Simulation summary

Crystal	Symmetry	Case	Functional	Remark	Result	expt.
O10Sn3Sr4	#139	biaxially strained by +2.4% in the (100) plane	DFT-PBEsol	-	average volume per atom 14.5 Å³/atom	-
Ta2PdS6	C2/m	-0.75% biaxial strain in the (001) plane	rVV10	-	average volume per atom 19.8 Å³/atom	unstrained Ta2PdS6 (C2/m): volume 19.25 Å³/atom (diffraction)
AgCuPS4	#82	biaxially strained by +1.5% in the (001) plane	DFT (LDA)	doubtful: the average over energy may be far from the value at the Fermi level itself, and can even change the other way	density of electronic states g(E) within roughly 0.2 eV on either side of the Fermi level 0.599 states/eV per atom	-
In6GaAlN8	P3m1	-	GFN1-xTB (tight binding)	-	average volume per atom 16.0 Å³/atom	-
MoRh2Co	Cmcm	-	DFT-PBEsol	-	lattice parameter a 5.324 Å; lattice parameter b 9.227 Å; c 4.221 Å; density 11.55 g/cc; nearest-neighbor distance averaged over all atoms 2.590 Å	-
CoLiNaS2	#8	-	PBEsol+DMFT	-	calculated E_gap 2.98 eV	-
CsSrH3	Pm-3m	-	DFT-PBEsol	-	lowest ω_opt(Γ) (< 0 if imaginary) 64.85 cm^-1; mean high-frequency relative permittivity 3.449; mean long-wavelength refractive index 1.857; linear birefringence (e-ray index minus o-ray index) 0.000	-
C9H14Cl6N2O4	P21	-	DFT (LDA)	doubtful	hole effective mass mh* harmonically averaged over directions 7.346 m0	-
Ir7Hg	Fm-3m	-	SG4	-	average volume per atom 14.7 Å³/atom	-
Mo2IrCo5	Amm2	-	DFT-r2SCAN	-	density of electronic states g(E) within roughly 0.2 eV on either side of the Fermi level 0.577 states/eV per atom; spin polarisation near the Fermi level 17.15 %; maximum site-projected spin moment 1.145 μ_B	-
GaGeSbSe	#156	-	BLYP+D3	doubtful: it relaxed to a cell whose proportions differ from the given one's by over 8%; without LO-TO splitting	top zone-centre optical mode 276 cm^-1	-
YCo5	P6/mmm	-	DFT-PBEsol	-	average volume per atom 13.1 Å³/atom	volume 14.06 Å³/atom (diffraction)